Q: What does mBEEF give for Y₂In [P6₃/mmc] (uniaxially strained by +1.2% along [11̄00])?
A: The calculated band gap is 0.00 eV.

Task: estimate the optPBE-vdW result for NiInGe [F-43m].
Answer: lowest optical-branch frequency at the BZ center (negative for an imaginary mode) 135.3 cm^-1

Task: estimate the HSE06 result for Ti₃Mo₂ [R3̄m].
Answer: near-Fermi-level density of states (DOS, window half-width ≈ 0.2 eV) 0.680 states/eV per atom, VRH shear modulus G 67.41 GPa, E_VRH 178.1 GPa, elastic constant C11 259.2 GPa, elastic constant C12 144.5 GPa and elastic constant C13 101.1 GPa

Task: estimate the PET-OMAD-S (machine-learned potential) result for HfCuSiP [P4/nmm].
Answer: lowest optical-branch frequency at the BZ center (negative for an imaginary mode) 88.13 cm^-1

Task: estimate the r2SCAN+D3(BJ) result for K2CuAs [Cmcm].
Answer: formation energy per atom -0.45 eV atom⁻¹

Q: What does MACE-MPA-0 (machine-learned potential) give for Ta₂Ni₄Al₃Ga₃ [I4/mmm]?
A: The B_0 is 171 GPa.

Q: What does r2SCAN+rVV10 give for WHfSe₃Te [P3m1]?
A: The near-Fermi-level density of states (DOS, window half-width ≈ 0.4 eV) is 0.300 states/eV per atom, the VRH shear modulus G is 15.10 GPa, the E_VRH is 40.18 GPa, the elastic constant C11 is 92.57 GPa, the elastic constant C12 is 65.59 GPa and the elastic constant C13 is 9.50 GPa.

Q: What does PBEsol give for SiC [Imm2] (+1.6% biaxial strain in the (100) plane, other dimensions held)?
A: The ΔE vs. the undeformed cell is 9.274 meV atom⁻¹ and the average of the two in-plane principal stresses (tension taken as positive) is 8.361 GPa.

Task: estimate the HSE06 result for Ag2AsS3 [Imm2] (-3% biaxial strain in the (100) plane) (remark: doubtful: it relaxed to a cell whose proportions differ from the given one's by over 8%).
Answer: atomic volume 22.1 Å³/atom

Task: estimate the PET-OMat-S (machine-learned potential) result for MgCd₂ZnO₄ [Amm2].
Answer: lowest optical-branch frequency at the BZ center (negative for an imaginary mode) 60.18 cm^-1, κ_l,avg (300 K) 16.62 W/m-K and orientation-averaged phonon thermal conductivity at room temperature for isotopically pure material 17.57 W/m-K

Q: What does WC give for SrLaAgCu [F4̄3m]?
A: The near-Fermi-level density of states (DOS, window half-width ≈ 0.2 eV) is 0.799 states/eV per atom and the average Fermi velocity is 3.995 10⁵ m/s.

Task: estimate the HSE06 result for TiRhPdCu [Pmmm].
Answer: near-Fermi-level density of states (DOS, window half-width ≈ 0.2 eV) 0.176 states/eV per atom and average Fermi velocity 4.479 10⁵ m/s

Q: What does PET-MAD-S 1.6 (machine-learned potential) give for Mg₂Cd₂ZnS₅ [Imm2]?
A: The lowest optical-branch frequency at the BZ center (negative for an imaginary mode) is 46.01 cm^-1, the κ_l,avg (300 K) is 9.492 W/m-K and the orientation-averaged phonon thermal conductivity at room temperature for isotopically pure material is 9.793 W/m-K.

Q: What does PBEsol give for CaMg₂Ag₂ [I4/mmm]?
A: The B_0 is 48 GPa.

Task: estimate the HSE06 result for AgCu₂AlS₄ [I4̄2m].
Answer: near-Fermi-level density of states (DOS, window half-width ≈ 0.2 eV) 0.615 states/eV per atom

Q: What does WC give for TiAgGa [Amm2]?
A: The near-Fermi-level density of states (DOS, window half-width ≈ 0.4 eV) is 0.787 states/eV per atom.

Q: What does M06 give for Ga₂Al₃P₅ [I4̄m2] (at the lattice parameters of Ga₂Al₃As₅)?
A: The calculated band gap is 2.61 eV.

Task: estimate the HSE06 result for La₂Rh [R3̄m] (remark: without LO-TO splitting).
Answer: highest-frequency Γ mode without LO–TO splitting 131 cm^-1

Q: What does PBEsol give for ullmannite-type IrSbSe [P2₁3]?
A: The ε_s is 23.9.

Q: What does r2SCAN give for V₂Ir₃ [Immm] (12 GPa)?
A: The near-Fermi-level density of states (DOS, window half-width ≈ 0.2 eV) is 0.878 states/eV per atom.

Q: What does PET-OMat-S (machine-learned potential) give for Ba2Co3IrAs4 [C222]?
A: The B_0 is 66 GPa.

Task: estimate the PET-MAD-S 1.6 (machine-learned potential) result for TiMo5 [C2/m].
Answer: atomic volume 15.7 Å³/atom

In experiments on unstrained SrMn2Sb2 (P-3m1), a = 4.58, c = 7.73 Å (single crystal, 120 K, single-crystal XRD).
Task: estimate the PBEsol result for SrMn₂Sb₂ [P3̄m1] ((0001) in-plane biaxial strain of +1%) (remark: not the ground state).
Answer: a 4.302 Å, c-axis length 7.842 Å, calculated density 5.827 g/cc, average distance from each atom to its closest neighbor 2.740 Å, shortest Sr nearest-neighbour distance 3.284 Å and distance from strontium to the furthest atom in its first coordination sphere 3.284 Å

Task: estimate the PBEsol result for YPd₂Al₃ [P6/mmm].
Answer: near-Fermi-level density of states (DOS, window half-width ≈ 0.2 eV) 0.422 states/eV per atom

Task: estimate the PBEsol result for Ta₄AlW₅ [P4/mmm] ((001) in-plane biaxial strain of -1%) (remark: without LO-TO splitting).
Answer: highest-frequency Γ mode without LO–TO splitting 354 cm^-1

Task: estimate the r2SCAN result for Fr₂Rb₂Cu₃AgTe₄ [Cm].
Answer: formation energy per atom -0.68 eV atom⁻¹

Q: What does r2SCAN give for WRuPtNi [I4̄m2]?
A: The ρ(300 K) is 19.4 micro-ohm cm.

Q: What does PBEsol give for Ag₄SnSb [P4mm]?
A: The atomic volume is 20.0 Å³/atom.

Q: What does r2SCAN+SOC give for BeLi₂Br₄ [I4̄2m]?
A: The calculated band gap is 5.72 eV.

Task: estimate the PBEsol result for CsRbNaP [P63mc].
Answer: VRH shear modulus G 7.40 GPa, E_VRH 18.40 GPa, Γ-point frequency of the computational cell's topmost phonon branch 173.4 cm^-1, Rb₂NaP–Cs₂NaP mixing energy (P63/mmc endmembers as reference) 6.650 meV atom⁻¹, ν_H 0.243 and polycrystalline longitudinal sound velocity 2.604 km s⁻¹

Q: What does PBEsol give for SrCuAgGeS₃Se [P1]?
A: The effective mass of electrons is 0.24 mₑ.

Task: estimate the r2SCAN result for Sn₄SiGe₅ [Cm].
Answer: formation energy per atom 0.06 eV atom⁻¹